Compound	Space group	Functional	Remark	Result	experiment
SrCaP2Se6	P2_1	HSEsol	-	theoretical minimum direct band gap 3.18 eV; density 4.36 g/cm3; E_compound − E_competing phases 2 meV atom⁻¹	-
PbHgF4	P4/mmm	HSE06	-	theoretical minimum direct band gap 4.04 eV	-
YHfNbO6	P-1	HSE06	-	theoretical minimum direct band gap 5.19 eV	-
B-type Pm2O3	-	HSE06	4f levels left out	theoretical minimum direct band gap 5.37 eV	-
Na2FeF4	Pbam	r2SCAN	-	theoretical minimum direct band gap 1.20 eV	-
Cs3Au3Sb2	Cccm	HSE06	-	theoretical minimum direct band gap 1.70 eV	-
MnMoO4	I41/a	PBE+U	-	theoretical minimum direct band gap 2.62 eV	-
NaPO3	P-1	r2SCAN0	-	theoretical minimum direct band gap 8.60 eV; density 2.73 g/cm3; E_compound − E_competing phases -73 meV atom⁻¹	NaPO3 (phase not stated): density = 2.48 g/cm³ (288 to 298 K)
senarmontite (Sb2O3)	-	PBE	-	theoretical minimum direct band gap 3.58 eV	Sb2O3 (orthorhombic, Pccn): optical gap = 3.3 eV
La2FeVO6	P2_1/c	r2SCAN+U	-	theoretical minimum direct band gap 0.60 eV	-
BiOF	I4mm	PBE	-	theoretical minimum direct band gap 1.60 eV	BiOF (P4/nmm): band gap = 3.93 eV (powder, diffuse reflectance)
Li2PdC2	P-3m1	HSE06	-	theoretical minimum direct band gap 0.94 eV	-
Mg2HfTiO6	R3	r2SCANh	-	theoretical minimum direct band gap 4.69 eV; density 5.75 g/cm3; E_compound − E_competing phases 62 meV atom⁻¹	-
RhSbTe	P2_13	HSE06	-	theoretical minimum direct band gap 1.00 eV	-
FeF4	Fdd2	r2SCAN+U	-	theoretical minimum direct band gap 1.93 eV	-
Ba2CdSb2	Ibam	HSE06	-	theoretical minimum direct band gap 0.97 eV	-
RbAu2As	I4_1/amd	HSE06	-	theoretical minimum direct band gap 1.10 eV	-
Ba2LuWO6	I4/mmm	r2SCAN+U	-	theoretical minimum direct band gap 0.99 eV	-
Cs2KYBr6	P42/m	HSE06	-	theoretical minimum direct band gap 5.40 eV	-
Cs2MgSiTe4	I-42m	HSE06	-	theoretical minimum direct band gap 2.44 eV	-
Cs2KGaAs2	Ibam	HSE06	-	theoretical minimum direct band gap 1.47 eV	-
I-Cu2WS4	I-42m	HSEsol	-	theoretical minimum direct band gap 0.72 eV; theoretical energy gap including spin-orbit interaction 0.56 eV; density 5.08 g/cm3; E_compound − E_competing phases 169 meV atom⁻¹	band gap = 2.1 eV (powder, diffuse reflectance)
Cs2SnBr2Cl2	I4/mmm	HSE06	-	theoretical minimum direct band gap 2.03 eV	-
LuNiO3	P2_1/c	HSE06	-	theoretical minimum direct band gap 2.08 eV; density 9.10 g/cm3	-
BaGaGeH	P3m1	HSE06	-	theoretical minimum direct band gap 0.83 eV; density 5.48 g/cm3; E_compound − E_competing phases -39 meV atom⁻¹	-
GaVO4	Fd-3m	HSE06	-	theoretical minimum direct band gap 4.83 eV	-
thiogallate-type CdAl2S4	-	HSE06	-	theoretical minimum direct band gap 4.07 eV	band gap = 4.2 eV (tetragonal, approximate)
BaSr2AlO4F	I4/mcm	r2SCAN	-	theoretical minimum direct band gap 5.18 eV	-
V(OH)Br	I4_1md	r2SCAN+U	-	theoretical minimum direct band gap 2.64 eV	-
Tl2WO4	P-3m1	HSE06	-	theoretical minimum direct band gap 4.64 eV; density 7.37 g/cm3; E_compound − E_competing phases 8 meV atom⁻¹	Tl2WO4 (hexagonal): density = 7.854 g/cm³
Ba10LaVO13	P4mm	r2SCAN+U	-	theoretical minimum direct band gap 0.72 eV	-
K2Mn2V9O17	P1	r2SCANh	-	theoretical minimum direct band gap 0.99 eV; density 4.19 g/cm3	-